DFT results

FeZn3C4 (Immm, orthorhombic), under 4 GPa pressure / PBE / average DOS within approximately ±0.2 eV of the Fermi level: 0.305 states/eV per atom
B2 ruthenium aluminide, under biaxial strain of +1% in the (111) plane / PBE / average DOS within approximately ±0.2 eV of the Fermi level: 0.807 states/eV per atom / Fermi-surface average of vF: 5.472 10⁵ m/s / strain energy: 3.566 meV/atom / mean in-plane stress σ∥ (positive = tensile): 3.988 GPa
BaCaRu2O6 (I-42m, tetragonal) / PBE / average DOS within approximately ±0.2 eV of the Fermi level: 0.791 states/eV per atom
Ga2S2Se (P-3m1), at 0.5 GPa / r2SCAN / average DOS within approximately ±0.2 eV of the Fermi level: 0.325 states/eV per atom
Si3CGe2 (Imm2), -2% uniaxial strain along [010] / PW91 / average DOS within approximately ±0.2 eV of the Fermi level: 0.080 states/eV per atom
AgCu2Ga (F-43m, cubic) / r2SCAN / average DOS within approximately ±0.2 eV of the Fermi level: 0.254 states/eV per atom / Fermi-surface average of vF: 12.78 10⁵ m/s
Ru3Ir (Pmm2, orthorhombic), under biaxial strain of +3% in the (001) plane / revTPSS / average DOS within approximately ±0.2 eV of the Fermi level: 0.926 states/eV per atom
Ti2CSi (Pmm2, orthorhombic), under biaxial strain of +1.6% in the (001) plane / PBEsol / average DOS within approximately ±0.2 eV of the Fermi level: 0.581 states/eV per atom / Fermi-surface average of vF: 2.292 10⁵ m/s / strain energy: 5.504 meV/atom / mean in-plane stress σ∥ (positive = tensile): 4.784 GPa
SbAl2NP2 (I-4m2, tetragonal) / PW91 (remark: doubtful) / average DOS within approximately ±0.2 eV of the Fermi level: 0.233 states/eV per atom
PbSiBiSb (R3m) / rev-vdW-DF2 / average DOS within approximately ±0.2 eV of the Fermi level: 0.354 states/eV per atom / Fermi-surface average of vF: 9.282 10⁵ m/s
CsRe2P2 (I4/mmm) / WC / average DOS within approximately ±0.2 eV of the Fermi level: 0.723 states/eV per atom
Fe2PtNi (Pmmm, orthorhombic) / r2SCAN / average DOS within approximately ±0.2 eV of the Fermi level: 0.622 states/eV per atom / Fermi-surface average of vF: 4.418 10⁵ m/s / spin polarization near the Fermi level: -57.30 % / maximum spin magnetic moment on a single atom: 3.077 μB
LaFeO3 (Pm-3m) / LDA / average DOS within approximately ±0.2 eV of the Fermi level: 0.513 states/eV per atom / spin polarization near the Fermi level: -66.42 % / maximum spin magnetic moment on a single atom: 2.202 μB [observed: LaFeO3 (Pnma): ordered moment 4.6 μB (for Fe)]
Au4PbBi (F-43m), +1.6% biaxial strain in the (001) plane / PBE / average DOS within approximately ±0.2 eV of the Fermi level: 0.356 states/eV per atom / mean in-plane stress σ∥ (positive = tensile): 0.794 GPa
hcp copper, under biaxial strain of +2.4% in the (11-20) plane / WC / average DOS within approximately ±0.2 eV of the Fermi level: 0.328 states/eV per atom / Fermi-surface average of vF: 9.678 10⁵ m/s / mean in-plane stress σ∥ (positive = tensile): 5.320 GPa
Au3In2Bi (C2/m, monoclinic) / PBEsol / average DOS within approximately ±0.2 eV of the Fermi level: 0.377 states/eV per atom
Ba2CoMoO6 (Fm-3m) / r2SCAN+rVV10 / average DOS within approximately ±0.2 eV of the Fermi level: 0.476 states/eV per atom / spin polarization near the Fermi level: -100 % / maximum spin magnetic moment on a single atom: 2.714 μB [observed: ordered moment 2 μB (for Co, 4 K, neutron diffraction)]
Si2GeSn (P3m1, trigonal) / rSCAN / average DOS within approximately ±0.2 eV of the Fermi level: 0.175 states/eV per atom
ScAl2 (Fd-3m, cubic), lattice parameters set to YAl2 values / PBE / average DOS within approximately ±0.2 eV of the Fermi level: 0.646 states/eV per atom / Voigt–Reuss–Hill shear modulus: 47.06 GPa / Young's modulus (Voigt–Reuss–Hill average): 109.3 GPa / C11: 125.6 GPa / C12: 18.02 GPa / C44: 43.03 GPa
InGa3N3As (P3m1, trigonal) / PBE / average DOS within approximately ±0.2 eV of the Fermi level: 0.118 states/eV per atom
Sr2SnNbO6 (P4/mmm, tetragonal) / PBE / average DOS within approximately ±0.2 eV of the Fermi level: 0.302 states/eV per atom / Voigt–Reuss–Hill shear modulus: 73.81 GPa / Young's modulus (Voigt–Reuss–Hill average): 181.3 GPa / C11: 238.9 GPa / C12: 30.55 GPa / C13: 54.86 GPa
Ti3Al5 (Pmmm), +3% biaxial strain in the (001) plane, other dimensions held / r2SCAN / average DOS within approximately ±0.2 eV of the Fermi level: 0.551 states/eV per atom / strain energy: 22.31 meV/atom / mean in-plane stress σ∥ (positive = tensile): 7.289 GPa
TaVCo4 (F-43m, cubic), -1.2% [001] uniaxial strain / PBEsol / average DOS within approximately ±0.2 eV of the Fermi level: 1.749 states/eV per atom / spin polarization near the Fermi level: -2.15 % / maximum spin magnetic moment on a single atom: 0.131 μB / strain energy: 1.478 meV/atom / σ (uniaxial, tension positive): -3.421 GPa
WSbF (P-6m2, hexagonal) / LAK (remark: doubtful) / average DOS within approximately ±0.2 eV of the Fermi level: 0.691 states/eV per atom
InS (indium monosulfide) (Fm-3m, cubic) / r2SCAN / average DOS within approximately ±0.2 eV of the Fermi level: 0.469 states/eV per atom / Fermi-surface average of vF: 7.960 10⁵ m/s / E − E(Pnnm): 168.1 meV/atom
HfNbSe4, freestanding sheet / PBE (remark: doubtful) / average DOS within approximately ±0.2 eV of the Fermi level: 0.427 states/eV per atom
rock-salt lutetium bismuthide / r2SCAN / average DOS within approximately ±0.2 eV of the Fermi level: 0.113 states/eV per atom
hcp Pd (P63/mmc) / r2SCAN / average DOS within approximately ±0.2 eV of the Fermi level: 2.174 states/eV per atom / Fermi-surface average of vF: 2.642 10⁵ m/s
PtAl7 (Pmmm, orthorhombic) / LDA / average DOS within approximately ±0.2 eV of the Fermi level: 0.333 states/eV per atom
NbWS2Se2, freestanding sheet / LDA / average DOS within approximately ±0.2 eV of the Fermi level: 0.507 states/eV per atom
FeSe (iron selenide) (P6_3mc, hexagonal) / PBE (remark: not the ground state) / average DOS within approximately ±0.2 eV of the Fermi level: 1.910 states/eV per atom / spin polarization near the Fermi level: -71.83 % / Voigt–Reuss–Hill shear modulus: 10.74 GPa / Young's modulus (Voigt–Reuss–Hill average): 29.59 GPa / maximum spin magnetic moment on a single atom: 3.174 μB / E − E(P63/mmc): 145.9 meV/atom
Mn2FeCo (Pmm2, orthorhombic), +2% [001] uniaxial strain / PBE (remark: doubtful) / average DOS within approximately ±0.2 eV of the Fermi level: 1.175 states/eV per atom / Fermi-surface average of vF: 2.674 10⁵ m/s / strain energy: 5.395 meV/atom / σ (uniaxial, tension positive): 8.065 GPa